Calculated properties

At the DFT (PBEsol) level, Ru₄ZnGa₅ (P4/mmm) shows a mean atomic volume of 14 Å³ per atom.

According to PBEsol+D3, Cd₂Al₂Se₃Te₂ (P3̄m1) (ε_biax = -3% in the (0001) plane) has a computed VBM–CBM gap of 0.8 eV.

At the r2SCAN+D3(BJ) level, Ge₂S₃H₂ (R3̄) (ε_biax = +1.5% in the (0001) plane) shows an average electron effective mass of 0.78 mₑ.

According to PET-MAD-S 1.6 (machine-learned potential), Ti₂InN MAX phase (+1.6% biaxial (101̄0) strain at constant perpendicular cell length) has an E_strain of 6.718 meV atom⁻¹ and an average in-plane stress (σ_xx + σ_yy)/2 (tensile > 0) of 4.570 GPa.

At the r2SCAN meta-GGA level, Sr2CaHf3O9 (Pm) (remark: doubtful) shows a heat of formation of -3.6 eV atom⁻¹.

According to r2SCAN meta-GGA, HfGe2SiO8 (Cmmm) has a heat of formation of -2.5 eV atom⁻¹.

At the r2SCAN+rVV10 level, Fe₂PtAl₃ (P4/mmm) (uniaxial [100] strain of +1%) shows a mean density of states in a window of roughly ±0.2 eV centred on E_F of 0.584 states/eV per atom, a spin polarization P close to the Fermi level of -50.13 % and a highest spin magnetic moment among all atomic sites of 0.296 Bohr magnetons.

According to r2SCAN meta-GGA, Co₂Ni₁₂CuAg (Cmmm) has a mean density of states in a window of roughly ±0.4 eV centred on E_F of 1.054 states/eV per atom, a spin polarization P close to the Fermi level of -72.65 % and a highest spin magnetic moment among all atomic sites of 2.047 Bohr magnetons.

At the DFT (PBEsol) level, Co₃Cd₂ (P4/mmm) shows a mean atomic volume of 14 Å³ per atom.

At the MACE-MPA-0 (machine-learned potential) level, Ga2AsSb (Aem2) shows a mean atomic volume of 27 Å³ per atom.

According to DFT (PBEsol), Cs2CrBr6 (Fm-3m) (+1% uniaxial strain along [110]) has a mean atomic volume of 32 Å³ per atom.

At the DFT (PBEsol) level, ordered Cs₁.₅Na₀.₅S (P4̄m2) (remark: without LO-TO splitting) shows an ω_max(Γ) of 179 cm⁻¹.

At the r2SCAN+rVV10 level, 2H-MoTe₂ (P6₃/mmc) (under +4.5% shear between [11̄00] and [0001]) shows an average nearest-neighbor distance ⟨d_NN⟩ of 2.717 Å, a minimum first-shell distance around Mo of 2.716 Å and a maximum distance from Mo to its first-shell neighbors of 2.725 Å.

At the HSE06 hybrid DFT level, CsRbAg6Te4 (C2/m) (-1.6% uniaxial strain along [001]) shows an average electron effective mass of 0.72 mₑ.

At the DFT-LDA level, ZrFeCo₄ (F4̄3m) shows a computed VBM–CBM gap of 0.0 eV.

Experimentally, unstrained Ni2Mo3O8 (hexagonal, polar honeycomb M2Mo3O8 type, P63mc) has an ordered moment of 1.1 μB (single crystal, for Ni, 2 K, single-crystal neutron diffraction). According to DFT (PBEsol), Ni₂Mo₃O₈ (P6₃mc) (ε_biax = +1% in the (0001) plane) (remark: doubtful: this method may have relaxed the cell to another structure than the given one) has a mean density of states in a window of roughly ±0.4 eV centred on E_F of 0.416 states/eV per atom, a spin polarization P close to the Fermi level of -33.84 %, a highest spin magnetic moment among all atomic sites of 1.455 Bohr magnetons, an E_strain of 2.349 meV atom⁻¹ and an average in-plane stress (σ_xx + σ_yy)/2 (tensile > 0) of 3.496 GPa.

According to DFT (PBEsol), Hf₅Zn (P4/mmm) has a mean density of states in a window of roughly ±0.2 eV centred on E_F of 1.162 states/eV per atom, a polycrystalline shear modulus in the Voigt-Reuss-Hill approximation of 49.35 GPa, a Young's modulus E in the Hill approximation of 129.2 GPa, an elastic tensor component C11 of 179.6 GPa, an elastic tensor component C12 of 61.45 GPa and an elastic tensor component C13 of 98.39 GPa.

According to TASK, Sc3CoIn2 (P4/mmm) (at 10 GPa) has a mean density of states in a window of roughly ±0.2 eV centred on E_F of 0.362 states/eV per atom.

According to r2SCAN meta-GGA, ZrIrSi (Pnma) has a heat of formation of -1.2 eV atom⁻¹.

According to WC, NbMoIr₆ (P6̄m2) (remark: doubtful: the average over energy may be far from the value at the Fermi level itself, and can even change the other way) has a mean density of states in a window of roughly ±0.2 eV centred on E_F of 0.493 states/eV per atom.

Experimentally, unstrained Cu3AsS4 (I-42m) has a band gap of 1.2 eV. According to r2SCAN meta-GGA, luzonite (Cu₃AsS₄) (ε_biax = -1.2% in the (100) plane) (remark: doubtful: the gap is so narrow that the bands may be crossed or inverted) has a computed VBM–CBM gap of 0.0 eV.

According to r2SCAN+D3(BJ), InGa₂Te₄ (Pm) has an average distance from the Te site to its first coordination shell of 2.923 Å.

According to r2SCAN meta-GGA, MgZr₆Al (Cmmm) (chemically ordered, Cmmm) has a ρ_calc of 5.742 g/cm³, an average nearest-neighbor distance ⟨d_NN⟩ of 3.080 Å, an a-axis lattice constant of 6.244 Å, a unit cell dimension b of 18.77 Å and a unit-cell parameter c of 8.862 Å.

According to PET-OMat-S (machine-learned potential), Nb₂W₇ (P3̄m1) has a heat of formation of -0.1 eV atom⁻¹.